compound & space group & system & functional & remark & result & observed \\
\hline
Co10NiAg & P3m1 & - & EAM (force field) & - & elastic tensor component C44 54.28 GPa; Poisson's ratio (Hill) 0.345; polycrystalline longitudinal sound velocity 5.245 km s⁻¹; transverse wave speed c_T in a polycrystalline solid 2.550 km s⁻¹; Debye temperature from elastic wave velocities 375.9 K & - \\
Pb3ZrSn2O9 & P4/mmm & - & PBEsol & - & volume 13.8 Å^3/atom & - \\
AlCMo₂ MAX phase & - & at 3 GPa & PBE & - & DOS within ~0.2 eV of E_F 0.495 states/eV per atom & - \\
HfO₈Ti₃ & #12 & - & r2SCAN & - & hole conductivity effective mass (directional harmonic mean) 2.477 m₀ & - \\
layered LiCoO2 & R-3m & - & MACE-MPA-0+D3(BJ) (machine-learned potential) & - & elastic tensor component C44 44.54 GPa & - \\
CSe₂Ti₂ & #139 & on the lattice of Ti2CS2 & rVV10 & - & DOS within ~0.2 eV of E_F 0.511 states/eV per atom & - \\
CuInO₂ & #194 & - & LDA & without LO-TO splitting & highest-frequency Γ mode without LO–TO splitting 745 cm-1 & CuInO2 (3-layer polytype, R-3m): highest zone-centre phonon 678 cm⁻¹ (powder, Raman) \\
W3Fe20C6 & Fm-3m & - & PBE & - & magnetization M 1.00 μB/atom & - \\
Al₂InN₅Sc₂ & #166 & -1% uniaxial strain along [0001] & PBEsol & - & computed E_g^dir 2.322 eV & - \\
O₄TaY & #119 & - & GW (G0W0@PBEsol) & - & computed E_g^dir 4.619 eV & O4TaY (C2/c): band gap 5.0 eV (transmittance) \\
Ni₃Ru₃ScZr & #115 & at 7.5 GPa & PBEsol & - & DOS within ~0.2 eV of E_F 0.980 states/eV per atom & - \\
TeZn & #160 & - & HSE06 & - & computed E_g^dir 2.392 eV & TeZn (F-43m): band gap 2.2 eV (approximate) \\